[PBEsol] CeOS (F-43m, #216): cell length a = 6.016 Å, mass density = 5.741 g cm⁻³, average nearest-neighbour interatomic distance = 2.605 Å
[PET-OMat-S (machine-learned potential)] NiAg2Al3 (P4/mmm, #123): volume = 15.1 A^3/atom
[r2SCAN] Ta2Al3C4 (P6_3/mmc, #194), +1% uniaxial strain along [1-100]: calculated band-gap energy = 0.00 eV
[HSE06@PBE] ReSSe (P-1), +2% biaxial strain in the (001) plane: calculated band-gap energy = 1.50 eV; vs measured: unstrained ReSSe (alloy, P-1): optical gap 1.39 eV (exciton peak in optical absorption)
[PBE] Cs2Au2I3Cl3 (Fmm2, #42): conduction-band effective mass = 0.41 m₀
[GLLB-SC] berlinite (aluminium orthophosphate) (P3_121, #152) (remark: doubtful): harmonic average of the effective mass of holes over crystal directions = 4.739 m₀
[PBEsol] Au2CuSn (F-43m, #216), at 1.5 GPa: calculated band-gap energy = 0.00 eV
[PBEsol] Sn2GeSiO8 (C2, #5), -1% biaxial strain in the (001) plane: cell length a = 6.969 Å, lattice parameter b = 6.957 Å, unit-cell parameter c = 7.700 Å, mass density = 4.146 g cm⁻³, average nearest-neighbour interatomic distance = 1.742 Å, distance from silicon to the closest atom in its first coordination shell = 1.639 Å
[MACE-MPA-0+D3(BJ) (machine-learned potential)] RbBH8O7 (P-1, #2): G_VRH = 8.91 GPa, Hill Young's modulus E_H = 23.41 GPa, ν_VRH = 0.314
[PBEsol] ordered Cd0.5Zn0.5Se (P3m1, #156): calculated minimum vertical band gap = 0.661 eV; vs measured: Cd0.5Zn0.5Se (alloy, F-43m): band gap 2.1 eV (experimental value quoted from Adachi's 2009 compilation)
[PBEsol] GeIn2S2Te2 (I-4m2, #119): mass density = 5.942 g cm⁻³, average nearest-neighbour interatomic distance = 2.661 Å, cell length a = 5.830 Å, unit-cell parameter c = 10.22 Å, mean In-site bond distance (CN = 6) = 2.854 Å
[PBE] PbSe (lead monoselenide), sheet (remark: without LO-TO splitting): maximum zone-center phonon frequency (no LO-TO splitting) = 166 cm-1
[optB88-vdW] FeCo4 (C2/m, #12), +3% uniaxial strain along [100]: net magnetic moment μ = 1.78 μB/atom; vs measured: unstrained Fe0.2Co0.8 (alloy): saturation moment per atom 1.95 μB
[PBEsol] CdSbSnBr (Pmmn, #59), +0.75% uniaxial strain along [010]: volume = 27.4 A^3/atom
[r2SCAN] CoTi2O4 (Fd-3m): D(E) averaged from about 0.4 eV below to about 0.4 eV above E_F = 0.445 states/eV per atom, DOS spin polarization near E_F = -81.98 %, highest spin moment of any atom = 2.436 Bohr magnetons
[PBE] Ta5NbC2N4 (Cm): D(E) averaged from about 0.4 eV below to about 0.4 eV above E_F = 0.231 states/eV per atom
[SevenNet-l3i5 (machine-learned potential)] CaAl2TiO6 (I-42m, #121): lowest q = 0 optical phonon frequency ν_opt (minus sign if imaginary) = -287.4 cm-1
[PW91] wurtzite gallium monoarsenide: calculated minimum vertical band gap = 0.154 eV; vs measured: GaAs (cubic, F-43m): band gap 1.35 eV
[LDA] CoAg (P-6m2, #187), -3.6% uniaxial strain along [11-20]: volume = 13.1 A^3/atom
[PW91] Ti2N2O (Cmc2_1, #36): conduction-band effective mass = 0.93 m₀
[PBEsol] MnFe2Pt4Ni5 (Pmmm, #47), -1% uniaxial strain along [100]: maximum first-shell Mn–neighbour separation r_max = 2.612 Å, strain averaged over the two transverse directions = 0.369 %
[rev-vdW-DF2] MoSeTe (P-6m2, #187), +1.2% biaxial strain in the (0001) plane: volume = 23.2 A^3/atom
[PBE] PtBi2 (P-3m1), started as C2/m: D(E) averaged from about 0.2 eV below to about 0.2 eV above E_F = 0.631 states/eV per atom, energy relative to the Pa-3 phase = 23.93 meV per atom
[PBE] IrNiGeSi (Pm, #6), -1.5% biaxial strain in the (001) plane: volume = 14.1 A^3/atom
[PBE] ordered AlSb0.25As0.75 (P-43m, #215), +0.75% biaxial strain in the (001) plane: strain energy E_s = 0.809 meV per atom, mean biaxial stress (tension positive) = 0.709 GPa
[PBE+D3(BJ)] W2Mo2SSe7 (P3m1, #156): cell length a = 3.263 Å, unit-cell parameter c = 25.35 Å, mass density = 8.132 g cm⁻³, average nearest-neighbour interatomic distance = 2.511 Å
[PET-MAD-S 1.6 (machine-learned potential)] KSnPBr2 (P-6m2): volume = 31.8 A^3/atom
[PBE] Bi3AlO6 (R3), +3% biaxial strain in the (0001) plane, other dimensions held: strain energy E_s = 16.89 meV per atom, mean biaxial stress (tension positive) = 5.911 GPa
[PBE] GeS (germanium(II) sulfide), sheet, +0.5% biaxial strain in its plane: calculated minimum vertical band gap = 1.912 eV
[PBE+D3] MgZnAsI (P3m1, #156): harmonic average of the effective mass of holes over crystal directions = 0.385 m₀
[PBE] HfZr3C2N2 (Pmm2, #25), on the lattice of HfTi3C2N2: D(E) averaged from about 0.2 eV below to about 0.2 eV above E_F = 0.170 states/eV per atom
[PBE] TaSiC2 (P63mc), +3.6% biaxial strain in the (0001) plane: D(E) averaged from about 0.2 eV below to about 0.2 eV above E_F = 0.331 states/eV per atom